Computed values

## MoNb5 [Cmmm], -3.6% axial strain in the [010] direction
HSE06 results
theoretical band gap: 0.00 eV

## SnCdK2S4 [I-42m], at a pressure of 3 GPa
r²SCAN+D3(BJ)-ATM results
theoretical band gap: 2.82 eV
experiment: SnCdK2S4 (monoclinic) at ambient pressure: band gap 2.2 eV

## Zn2BeSSe2 [Imm2]
HSE06 results
theoretical band gap: 3.20 eV

## Al4SiC4 [P63mc], +2% axial strain in the [1-100] direction
AM05 results
theoretical band gap: 0.85 eV
experiment: unstrained Al4SiC4 (hexagonal wurtzite-type Al4SiC4, P63mc): band gap 2.5 eV (phase modulated spectroscopic ellipsometry)

## WNbB2 [Pmc21]
HSE06 results
theoretical band gap: 0.00 eV

## Al8LaSc3 [P3m1]
PBEsol results
theoretical band gap: 0.00 eV

## TiNb2RuN4 [P-3m1]
HSE06 results
theoretical band gap: 0.00 eV

## Ga3PAsSb [P3m1], at the lattice parameters of In3PAsSb
HISS results
theoretical band gap: 0.00 eV

## CaZn4Si3 [P4/mmm]
PBEsol results
theoretical band gap: 0.00 eV

## Ga2Al3Sb5 [I-4m2]
PBEsol results
theoretical band gap: 0.60 eV

## HfNAt [Pmmn]
DD-PBE0 results
theoretical band gap: 2.06 eV

## MgAgAl4 [C2/m], +2.4% biaxial strain in the (001) plane
LDA results
theoretical band gap: 0.00 eV

## HfPbO3 [R3m], ε_biax = -1.5% in the (0001) plane
N12-SX results
theoretical band gap: 4.32 eV
experiment: unstrained HfPbO3 (perovskite, Pbam): band gap 3.4 eV (optical measurement)

## ordered PbSe0.75Te0.25 [Cmmm]
HSE12 results
theoretical band gap: 0.78 eV

## TiSi3C4 [P3m1], at a pressure of 2.5 GPa
PBEsol results
theoretical band gap: 1.01 eV

## AuYO2 [R-3m]
HSE06 results
theoretical band gap: 3.67 eV